Calculations on Ba2Ga2TaNbO10 [P-1] ((001) biaxial strain, ε_∥ = +2.4%, ε_⊥ = 0) with r2SCAN meta-GGA yield an average nearest-neighbour interatomic distance of 1.999 Å, a distance from niobium to the closest atom in its first coordination shell of 1.963 Å and a longest Nb bond length in the first coordination shell of 2.043 Å.
Calculations on Heusler FeCo2Ga ((001) biaxial strain, ε = +0.8%) with HSE03 yield a theoretical bandgap energy of 0.00 eV. Measurements on unstrained FeCo2Ga (Fm-3m) find a band gap of 0 eV (metallic, no gap).
With DFT-LDA, we obtain for WIn2PO8 [Cmmm] a mean density of states in a window of roughly ±0.4 eV centred on E_F of 0.203 states/eV per atom.
With revTPSS, we obtain for YCu3P2 [P-3m1] a mean density of states in a window of roughly ±0.2 eV centred on E_F of 0.086 states/eV per atom.
Calculations on phi-AgIn2 (pressurized to 2 GPa) with HSE06 hybrid DFT (remark: without LO-TO splitting) yield a highest-frequency Γ mode without LO–TO splitting of 189 cm^-1.
With GGA-PBEsol, we obtain for SrNb2Au2 [I4/mmm] (remark: doubtful: the cell is unstable against strain in DFT) an elastic stiffness constant C11 of 93.11 GPa, an elastic stiffness constant C12 of 126.0 GPa, an elastic stiffness constant C13 of 85.29 GPa, an elastic stiffness constant C33 of 163.8 GPa and an elastic stiffness constant C44 of 44.57 GPa.
Calculations on PdAl2 [Fm-3m] ((001) biaxial strain, ε_∥ = +3.6%, ε_⊥ = 0) with optB88-vdW yield a lowest optical phonon frequency at Γ (imaginary shown as negative) of 187.5 cm^-1.
Calculations on SrMgSi [Pnma] with PET-OMAD-S (machine-learned potential) (remark: without LO-TO splitting) yield a highest-frequency Γ mode without LO–TO splitting of 272 cm^-1.
Calculations on Sn4Ge7Pb [P3m1] with PET-OMat-S (machine-learned potential) yield an elastic stiffness constant C44 of 21.92 GPa, a Hill-averaged Poisson ratio of 0.260, a longitudinal sound speed in the polycrystalline material of 3.708 km/s, a speed of sound (shear waves, polycrystal) of 2.112 km/s and a θ_D from elastic constants of 225.8 K.
Calculations on B3 MgSe ((001) biaxial strain, ε = +3%) with DFT-LDA (remark: without LO-TO splitting) yield a highest-frequency Γ mode without LO–TO splitting of 278 cm^-1.
With r2SCAN meta-GGA, we obtain for Li4AgBr5 [R3m] an electron band mass of 0.53 m_e.
With GGA-PBEsol, we obtain for LiLa2AgO2Se2 [P-4m2] a lowest optical phonon frequency at Γ (imaginary shown as negative) of 57.61 cm^-1, a direction-averaged optical dielectric constant of 6.881 and a zero-frequency electronic refractive index (directional average) of 2.623.
With HSE06 hybrid DFT, we obtain for AuCuGa2O4 [P-6m2] (using the AgCuGa2O4 cell parameters) a lowest optical phonon frequency at Γ (imaginary shown as negative) of 51.93 cm^-1.
Calculations on Bi3Sb2Se [P-3m1] (on the lattice of Bi3Sb2Te) with r2SCAN meta-GGA yield a mean density of states in a window of roughly ±0.2 eV centred on E_F of 0.640 states/eV per atom.
With r2SCAN meta-GGA, we obtain for Sc3As2S [P-3m1] (+3.6% biaxial strain in the (0001) plane, other dimensions held) a lowest optical phonon frequency at Γ (imaginary shown as negative) of 101.3 cm^-1.
With HSE06 hybrid DFT, we obtain for Al2Ga3P3Se3 [Pm] a ρ of 3.973 g/cm^3, an average nearest-neighbour interatomic distance of 2.366 Å, an a-axis lattice constant of 5.530 Å, a unit cell dimension b of 3.865 Å, a unit-cell edge length c of 11.60 Å and a conventional-cell β of 90.03 deg.
With HSE06+D3(BJ), we obtain for La4Pt4I3Br [Cm] (remark: doubtful: it includes the strain energy of another functional's geometry) a mixing enthalpy with respect to P-3m1 LaPtI and P-3m1 LaPtBr of 2.967 meV per atom.
With HSE06 hybrid DFT, we obtain for V6RhSi [Pm-3] (remark: without LO-TO splitting) a highest-frequency Γ mode without LO–TO splitting of 335 cm^-1.
With HSE12, we obtain for La2Ge2Se [R-3m] (+1.5% shear strain between [0001] and [11-20]) a theoretical bandgap energy of 0.00 eV.
With SOGGA, we obtain for Sr3CaAu2Sb2 [P-4m2] a reciprocal of the direction-averaged inverse hole effective mass of 0.088 m_e, a G_H of 26.60 GPa, a VRH Young's modulus of 66.81 GPa, a highest Gamma-point phonon wavenumber of the calculated cell of 177.6 cm^-1, a mixing enthalpy with respect to Fm-3m Sr2AuSb and Fm-3m Ca2AuSb of 7.975 meV per atom and a Hill-averaged Poisson ratio of 0.256.
With SOGGA, we obtain for LiBO2 [I-42d] a direction-averaged optical dielectric constant of 2.989, a zero-frequency electronic refractive index (directional average) of 1.729 and a Δn (n_e − n_o) of 0.021.
With r2SCAN meta-GGA, we obtain for Hg2Tl4Cl3F [C222] a direction-averaged optical dielectric constant of 4.321 and a zero-frequency electronic refractive index (directional average) of 2.079.
With GGA-PBEsol, we obtain for SrCaZr2O6 [Imm2] (using the SrCaTi2O6 cell parameters) a theoretical min. direct gap of 3.900 eV.
With HSE06 hybrid DFT, we obtain for CsRbLi2S2 [P4mm] a theoretical min. direct gap of 3.732 eV.